Simulation summary

SrBaZr2O6 (P4/mmm, tetragonal) / PBEsol / unit-cell edge length a: 4.162 Å / unit cell dimension c: 8.322 Å / density ρ: 5.799 g/cm^3 / mean NN distance: 2.244 Å / avg. distance from Sr to its 12 NNs: 2.917 Å
rock-salt CsCl (Fm-3m) / PBE / unit-cell edge length a: 7.076 Å; vs experimental value: a = 7.02 Å (diffraction)
Cd3Zn3SSe5 (P3m1, trigonal) / PBEsol / unit-cell edge length a: 4.092 Å / unit cell dimension c: 20.42 Å
InGa2AlO6 (R3, rhombohedral), Hg_In center, 1 of 4 replaced / PBEsol / unit-cell edge length a: 5.082 Å / unit cell dimension c: 13.62 Å / average distance from the dopant site to its 6 nearest neighbors: 2.286 Å / change in average atomic volume: 0.723 %
thiogallate-type cadmium aluminum selenide, Ag_Cd center, 1 of 5 replaced / r²SCAN / unit-cell edge length a: 5.847 Å / unit cell dimension c: 10.64 Å / average distance from the dopant site to its 4 nearest neighbors: 2.612 Å / change in average atomic volume: -0.284 %
marcasite-type chromium diantimonide, Se_Sb center, 1 of 16 replaced / PBE (remark: not the ground state) / unit-cell edge length a: 5.853 Å / b-axis lattice constant: 6.827 Å / unit cell dimension c: 3.525 Å / average distance from the dopant site to its 4 nearest neighbors: 2.610 Å / change in average atomic volume: -1.002 %
Al3PN2 (Cmc2_1, orthorhombic) / PBE / unit-cell edge length a: 10.20 Å / b-axis lattice constant: 5.805 Å / unit cell dimension c: 5.380 Å / density ρ: 2.918 g/cm^3 / mean NN distance: 1.996 Å / avg. distance from P to its 4 NNs: 2.357 Å
B1 silver chloride, I_Cl center, 1 of 16 replaced / PBE / unit-cell edge length a: 5.644 Å / average distance from the dopant site to its 6 nearest neighbors: 2.929 Å / change in average atomic volume: 2.094 %
CaN2 (calcium diazenide) (I4/mmm, tetragonal) / r²SCAN / unit-cell edge length a: 3.578 Å / unit cell dimension c: 5.968 Å; vs experimental value: a = 3.575, c = 5.984 Å (298 K, powder X-ray diffraction)
Ba3ZrTi2O9 (Cmm2, orthorhombic), F_O center (next to 2 Ti), 1 of 18 replaced / PBEsol / unit-cell edge length a: 5.742 Å / b-axis lattice constant: 17.21 Å / unit cell dimension c: 4.107 Å / average distance from the dopant site to its 2 nearest neighbors: 2.176 Å / change in average atomic volume: 0.200 %
zincblende SnGe / PBE / unit-cell edge length a: 6.206 Å / density ρ: 5.318 g/cm^3 / mean NN distance: 2.687 Å / smallest separation between two non-hydrogen atoms: 2.687 Å
HfGeTi2O8 (P3, trigonal) / r²SCAN / unit-cell edge length a: 5.922 Å / unit cell dimension c: 9.691 Å
RbAlO2 (rubidium aluminate) (Fd-3m, cubic) / PBEsol / unit-cell edge length a: 8.044 Å / density ρ: 3.687 g/cm^3 / mean NN distance: 2.140 Å / avg. distance from Al to its 4 NNs: 1.742 Å; vs experimental value: a = 7.91 Å (diffraction)
LiCaN (Pnma, orthorhombic) / r²SCAN / unit-cell edge length a: 8.493 Å / b-axis lattice constant: 3.647 Å / unit cell dimension c: 5.513 Å; vs experimental value: a = 8.493, b = 3.682, c = 5.55 Å (powder X-ray diffraction, on the paper's own axes)
Hf4ZrC5 (R-3m, rhombohedral) / PBEsol / unit-cell edge length a: 3.266 Å / unit cell dimension c: 39.99 Å
Ga4C3 (R-3m, rhombohedral) / PBEsol / unit-cell edge length a: 3.366 Å / unit cell dimension c: 26.22 Å / density ρ: 6.098 g/cm^3 / mean NN distance: 2.005 Å / shortest interatomic distance d_min: 1.971 Å